First-principles data

crystal	space group	case	method	remark	result	experiment
rhombohedral Zn4CdS3Se2	R3m	-	DFT-PBEsol	-	softest optical mode frequency at q = 0 (negative if unstable) 35.89 cm⁻¹	-
bismuth tellurium iodide	-	2D form, biaxially strained in plane by +2%	BLYP	-	softest optical mode frequency at q = 0 (negative if unstable) 51.48 cm⁻¹	-
calcite-type indium(III) borate	-	-1.5% isotropic strain within the (0001) plane	DFT-PBEsol	-	softest optical mode frequency at q = 0 (negative if unstable) 140.6 cm⁻¹; one-third of the trace of the high-frequency dielectric tensor 3.650; polarization-averaged long-wavelength refractive index 1.911; refractive index difference n_e − n_o -0.111	unstrained InBO3 (R-3c): refractive index = 1.8733 (at 643.8 nm, in the basal plane, minimum-deviation prism)
rhombohedral ScLiS2	R-3m	-1% isotropic strain within the (0001) plane	DFT-r2SCAN	-	softest optical mode frequency at q = 0 (negative if unstable) 186.7 cm⁻¹	-
PtRu5	P-3m1	-	MACE-MPA-0 (machine-learned potential)	-	softest optical mode frequency at q = 0 (negative if unstable) 63.51 cm⁻¹	-
monoclinic Mo5WN6	C2/m	-	PET-OMat-S (machine-learned potential)	-	softest optical mode frequency at q = 0 (negative if unstable) 127.5 cm⁻¹	-
trigonal Gd3LaS6	P3m1	-	MACE-MPA-0 (machine-learned potential)	-	softest optical mode frequency at q = 0 (negative if unstable) 44.12 cm⁻¹	-
monoclinic SnSc2SiO7	Cm	-	rigid-ion Morse (force field)	doubtful: it relaxed to a cell whose proportions differ from the given one's by over 8%	softest optical mode frequency at q = 0 (negative if unstable) -56.87 cm⁻¹	-
orthorhombic strontium dichloride	Pnnm	lattice parameters set to CaCl2 values	DFT-PBEsol	-	softest optical mode frequency at q = 0 (negative if unstable) -34.11 cm⁻¹	-
B2 cobalt monoaluminide	-	+1% isotropic strain within the (001) plane	DFT (LDA)	-	softest optical mode frequency at q = 0 (negative if unstable) 337.6 cm⁻¹	-
LiH2N	Fddd	-	PBE+D3(BJ)	-	softest optical mode frequency at q = 0 (negative if unstable) -85.83 cm⁻¹; one-third of the trace of the high-frequency dielectric tensor 2.813; polarization-averaged long-wavelength refractive index 1.677	-
monoclinic Al4SbPAs2	Pm	-2% isotropic strain within the (001) plane	PET-OMat-S (machine-learned potential)	-	softest optical mode frequency at q = 0 (negative if unstable) 48.64 cm⁻¹	-
bulk Janus 3R-MoSSe	-	-	optB88-vdW	-	softest optical mode frequency at q = 0 (negative if unstable) 197.7 cm⁻¹	-
monoclinic Al5Co2Pt3	C2/m	-	PET-OMat-S (machine-learned potential)	-	softest optical mode frequency at q = 0 (negative if unstable) 62.18 cm⁻¹	-
tetragonal NbTiBa2O6	P4/mmm	-	DFT-PBEsol	-	softest optical mode frequency at q = 0 (negative if unstable) 103.8 cm⁻¹	-
trigonal Cd2AsBr	P3m1	-	AM05	-	softest optical mode frequency at q = 0 (negative if unstable) 29.50 cm⁻¹	-